Calculated properties

* ordered Mg0.25Cd0.75S0.75Se0.25 (space group P1, #1), Bi at the Cd position (next to 3 S and 1 Se), 1 in 12: B3PW91 calculated widest gap near the Fermi level 1.455 eV, calculated gap between filled and empty levels 1.194 eV, net spin moment of the cell 1 μB, largest spin moment on one atom 0.358 μB
* SrTiF5 (space group C2/c), Pb substituting for Ti, 1 in 4: PBEsol calculated widest gap near the Fermi level 2.841 eV, calculated gap between filled and empty levels 0.000 eV
* HfSnS4 (space group C2/m, #12), neutral Hf interstitial, 36-atom cell: HSE06+D3(BJ) calculated widest gap near the Fermi level 0.588 eV, calculated gap between filled and empty levels 0.000 eV
* MgCdZnSe3 (space group P3m1, #156): PBEsol calculated widest gap near the Fermi level 0.973 eV, calculated gap between filled and empty levels 0.973 eV
* ordered Ga0.75Al0.25N (space group R3m, #160): ωB97X calculated widest gap near the Fermi level 8.658 eV, calculated gap between filled and empty levels 8.658 eV; vs experiment: Ga0.75Al0.25N (alloy, P63mc): band gap 3.95 eV (film, 106 nm, 300 K, spectroscopic ellipsometry)
* ordered In0.5Ga0.5As0.5Sb0.5 (space group I212121, #24), Ge at the As position, 12.5% Ge: HSE06 calculated widest gap near the Fermi level 0.281 eV, calculated gap between filled and empty levels 0.000 eV
* Na2ZnGeO4 (space group Pc, #7), neutral Zn-on-Na antisite (site 1 of 2), 32-atom cell: PBEsol calculated widest gap near the Fermi level 2.205 eV, calculated gap between filled and empty levels 0.000 eV
* ordered In0.8Al0.2As0.6Sb0.4 (space group P1, #1), Hf at the In position (site 2 of 4), 1 in 12: HSEsol calculated widest gap near the Fermi level 0.579 eV, calculated gap between filled and empty levels 0.000 eV
* pyrochlore Ca2Sb2O7, neutral Ca vacancy, 44-atom cell: r2SCAN (remark: doubtful) calculated widest gap near the Fermi level 0.733 eV, calculated gap between filled and empty levels 0.733 eV; vs experiment: undoped Ca2Sb2O7 (Imma): band gap 4.02 eV
* Mg2C3 (space group C2/m, #12), Pb at the Mg position, 4.17% Pb: PBEsol (remark: doubtful: the cell isn't fully relaxed) calculated widest gap near the Fermi level 1.521 eV, calculated gap between filled and empty levels 1.521 eV
* Rb3IrO4 (space group I4/mmm), Cl substituting for O, 25% Cl: HSE06 (remark: doubtful) calculated widest gap near the Fermi level 2.388 eV
* HP-clinoenstatite MgSiO3: TM calculated widest gap near the Fermi level 4.829 eV, calculated gap between filled and empty levels 4.829 eV; vs experiment: MgSiO3 (enstatite, Pbca): band gap 8.8 eV (300 K, normal-incidence specular reflectance)
* ordered InTe0.5S0.5, P at the S position in a sheet, 1 in 9: HSE06 (remark: doubtful) calculated widest gap near the Fermi level 0.829 eV
* Ba3NiO4 (space group R-3c, #167), Cd at the Ni position, 1 in 4: PBEsol calculated widest gap near the Fermi level 0.578 eV, calculated gap between filled and empty levels 0.578 eV
* ordered Hg0.6Zn0.4Se (space group Cm, #8): HISS calculated widest gap near the Fermi level 0.764 eV, calculated gap between filled and empty levels 0.764 eV
* MoGe5N8 (space group Pm, #6), middle pair: MS0 (remark: doubtful: the moment doesn't fit the electron count, so bands are partly filled on this k-mesh) calculated widest gap near the Fermi level 0.484 eV, calculated gap between filled and empty levels 0.000 eV
* Rb2TeO4 (space group I4/mmm, #139): rev-vdW-DF2 calculated widest gap near the Fermi level 1.202 eV, calculated gap between filled and empty levels 1.202 eV
* ordered Cd0.25Zn0.75O (space group P21, #4), neutral Cd interstitial, 32-atom cell: r2SCAN calculated widest gap near the Fermi level 0.502 eV, calculated gap between filled and empty levels 0.502 eV; vs experiment: Cd0.25Zn0.75O (alloy, P63mc): band gap 2.46 eV (film, near-band-edge luminescence)
* Al2SiO5 (space group Pnnm), Ge substituting for Si, 1 in 4: HSE06 calculated widest gap near the Fermi level 6.497 eV, calculated gap between filled and empty levels 6.497 eV; vs experiment: undoped Al2SiO5 (andalusite, Pnnm): band gap 9.2 eV (300 K, normal-incidence specular reflectance)
* Bi2Al4O9 (space group Pbam, #55): DD-r²SCANH calculated widest gap near the Fermi level 5.138 eV, calculated gap between filled and empty levels 5.138 eV
* CdSn2O2Br2, N substituting for O in a sheet, 16.7% N: LDA calculated widest gap near the Fermi level 1.944 eV, calculated gap between filled and empty levels 0.230 eV
* CsSbF4 (space group C2, #5), Cl at the F position (1-fold site), 1 in 16: HSE06 calculated widest gap near the Fermi level 5.519 eV, calculated gap between filled and empty levels 5.519 eV
* K2NiF4-type Ca2SiO4, Pd at the Ca position, 10% Pd: PBEsol calculated widest gap near the Fermi level 2.917 eV, calculated gap between filled and empty levels 0.475 eV
* CdHg2Te3 (space group Pmm2, #25), I at the Te position (site 2 of 4), 1 in 12: HSE06 calculated widest gap near the Fermi level 0.365 eV, calculated gap between filled and empty levels 0.000 eV